DFT results

Formula  Space group  Case  lab value  Theory  Remark  Result
monoclinic Ni$_{2}$GeSi (010)  P2$_{1}$/m  6.9-Å-thick slab  -  PBEsol  -  density of states within about 0.2 eV of the Fermi level 0.447 states/eV per atom
Al  -  (001) film, about 10 Å thick, with In for the outermost Al  -  LDA  doubtful  work function 4.09 eV
pyrite-type zinc diselenide (110)  -  9.0-Å-thick slab  -  WC  doubtful: it includes the strain energy of another functional's geometry  surface energy 0.54 J/m²
hieratite (potassium hexafluorosilicate)  -  (110) facet, 11.7-Å-thick slab  -  PBE  -  mean distance to the nearest neighbour 1.971 Å; distance between the film's outermost nuclei 11.01 Å; shortest distance between two atoms 1.706 Å
monoclinic Fe$_{6}$Mn (001)  C2/m  11.3-Å-thick slab  -  PBE  doubtful  surface energy 2.60 J/m²
ilmenite-type magnesium metagermanate (0001)  R$\bar{3}$  18.3-Å-thick slab  -  PBEsol  -  electron affinity 2.02 eV
monoclinic WMoZnCdO$_{8}$  P2  -  -  PBEsol  -  mean distance from W to its 4 nearest neighbours 1.847 Å; mean distance from Mo to its 4 nearest neighbours 1.854 Å
alpha-germanium selenide  -  2D sheet, number of layers: 3  GeSe (Pnma): smallest direct gap = 1.52 eV (nanostructure, 4 layers, diffuse reflectance)  GLLB-SC  -  computed smallest direct gap 1.637 eV